DFT results

formula  space group  case  measured  functional  remark  result
La2Al3Br15  R32  -  -  r2SCAN  -  E_form -1.68 eV per atom
ZnCuLiS2  P3m1  -  -  r²SCANh  -  E_form -0.90 eV per atom
FeMn5Si2  P4/mmm  -  -  r2SCAN  -  ρ 6.72 g/cm^3; E_coh per atom 3.99 eV per atom; DOS at EF 0.65 per eV per atom
orthorhombic MnNiGe  Pnma  -  -  r²SCAN+rVV10  -  E_form -0.34 eV per atom
Li3La3Sb4  I-43d  -  -  HSE06 with spin-orbit coupling  -  calculated VBM–CBM gap 0.43 eV
ZnFe2Se4  I-4  -  -  HSE06  -  net magnetic moment μ 0.00 μB/atom
SnBa4SbI  Imma  -  -  r²SCAN+rVV10  -  net magnetic moment μ 0.00 μB/atom
Cd2LuLi  Fm-3m  -  -  r2SCAN  -  shear modulus 12.8 GPa; Young modulus 35 GPa
sodium manganese dioxide  R-3  -  NaMnO2 (C2/m): volume 10.70 Å³/atom (diffraction)  r²SCAN+U  -  average volume per atom 10.9 A^3/atom
Ag5Ru2La12  Immm  -  -  r2SCAN  -  E_form -0.22 eV per atom
ZnSr  Cmcm  -  -  r2SCAN  -  average volume per atom 31.3 A^3/atom
cobalt manganite  Cm  -  CoMn2O4 (spinel): saturation moment per atom 0.014 μB (4 K)  r²SCAN+rVV10  -  maximum on-site magnetic moment 3.78 μ_B; saturation magnetic polarisation Js 0.48 T
cubic ScK3F6  -  -  -  r²SCAN+rVV10  -  net magnetic moment μ 0.00 μB/atom
brannerite-type MnV2O6  C2/m  -  -  r²SCAN+U  -  bulk elastic modulus 80 GPa
millerite (nickel(II) sulfide)  R3m  -  -  PBEsol+DMFT at 600 K with a fixed double counting  -  share of the density of states projected onto magnetic ions at the poorer gap edge in dynamical mean-field theory (0 if there is no gap or a wide band sets it) 0.0 %
magnesium aluminum hydride  P1  -  MgAl2H8 (P-3m1): density 1.1 g/cm³  vdW-DF-cx  -  ρ 1.30 g/cm^3; formation energy with respect to competing phases 73 meV/atom
NbTiBa2O6  Fm-3m  -  -  r2SCAN  the magnetic order is undecided  net magnetic moment μ 0.03 μB/atom
Th4O4Te3  I4/mmm  spin-restricted  -  r2SCAN  -  average volume per atom 21.6 A^3/atom
RuCrBa2O6  P63mc  element: Cr  -  PBEsol+U+V (U and V by linear response)  -  maximum local magnetic moment (PBEsol+U+V) 2.38 μ_B
CsI  P-6m2  -  CsI (Pm-3m): formation enthalpy -345.82 kJ/mol (298 K)  HSE06  -  E_form -1.67 eV per atom
CsKPt  Pnma  -  -  HSE06  -  calculated VBM–CBM gap 2.15 eV
FeMnSc2C2  P-42m  -  -  r2SCAN  -  net magnetic moment μ 0.00 μB/atom
strontium sulfate  I41/a  -  -  r2SCAN  -  net magnetic moment μ 0.00 μB/atom
Li2MgMnF6  R3  -  -  r²SCAN+U  -  calculated VBM–CBM gap 4.76 eV